Calculated properties

Hf2 S2 Se1 Te1 (P3m1, trigonal), substitutional bismuth impurity at the tellurium site (Bi_Te), 1 in 4 by r2SCAN+D3(BJ) → lattice parameter along the a axis 3.709 Å, c lattice constant 12.58 Å, average distance from the dopant site to its 3 nearest neighbors 3.053 Å, change in cell volume per atom -0.399 %
Ge2 Si1 Sn1 (P3m1, trigonal), substitutional bismuth impurity at the tin site (Bi_Sn) (site 3 of 3), 1 in 9 by PBEsol → lattice parameter along the a axis 4.149 Å, c lattice constant 20.27 Å, average distance from the dopant site to its 4 nearest neighbors 2.715 Å, change in cell volume per atom 1.135 %
Se4 Ti1 Zr1, 2D slab by PBE → lattice parameter along the a axis 3.658 Å, lattice constant b 6.347 Å, mean nearest-neighbour distance 2.606 Å, out-of-plane distance between the outermost atoms 3.201 Å, mean separation ⟨d⟩ between zirconium and its 6 closest neighbors 2.682 Å
zinc-blende CdS by PBEsol (remark: doubtful) → lattice parameter along the a axis 5.833 Å; vs observed: a = 5.832 Å (cubic, 300 K)
Nb2CIn MAX phase (P6_3/mmc, hexagonal) by r²SCAN → lattice parameter along the a axis 3.187 Å, c lattice constant 14.41 Å; vs observed: a = 3.172, c = 14.37 Å (powder)
GePtS2Se2 (P2/m) by rVV10 → lattice parameter along the a axis 5.560 Å, lattice constant b 3.669 Å, c lattice constant 6.301 Å, density 6.326 g cm⁻³, mean nearest-neighbour distance 2.482 Å, conventional unit-cell parameter β 90.32 degrees
TiAl2 (I41/amd) by PBEsol → lattice parameter along the a axis 3.934 Å, c lattice constant 24.12 Å, density 3.623 g cm⁻³, mean nearest-neighbour distance 2.715 Å, shortest interatomic distance d_min 2.707 Å; vs observed: a = 3.976, c = 24.36 Å (HfGa2 type), density 3.512 g/cm³ (X-ray density)
Pt1 Se4 Sn1 (P-3m1, trigonal), substitutional bismuth impurity at the platinum site (Bi_Pt), 1 in 4 by rVV10 → lattice parameter along the a axis 3.935 Å, c lattice constant 11.18 Å, average distance from the dopant site to its 6 nearest neighbors 2.869 Å, change in cell volume per atom 3.078 %
Ga3AlAs4 (P3m1) by r²SCAN → lattice parameter along the a axis 3.997 Å, c lattice constant 13.17 Å, density 4.881 g cm⁻³, mean nearest-neighbour distance 2.452 Å, shortest interatomic distance d_min 2.449 Å
Nb1 O5 Ta1 (Pm, monoclinic), under +1% of biaxial strain in the (001) plane (on the ordered crystal's own axes) by PBEsol → lattice parameter along the a axis 3.879 Å, lattice constant b 3.894 Å, c lattice constant 6.751 Å
Co1 H6 V1 Zr2 (Amm2, orthorhombic) by PBE → lattice parameter along the a axis 4.432 Å, lattice constant b 3.576 Å, c lattice constant 10.59 Å
Cu2 Ge1 Te4 Zn1 (I-4, tetragonal), substitutional cobalt impurity at the copper site (Co_Cu) (site 1 of 2), under +0.8% of biaxial strain in the (001) plane, 25% Co by PBEsol → lattice parameter along the a axis 6.023 Å, c lattice constant 11.75 Å, average distance from the dopant site to its 4 nearest neighbors 2.463 Å, change in cell volume per atom -0.414 %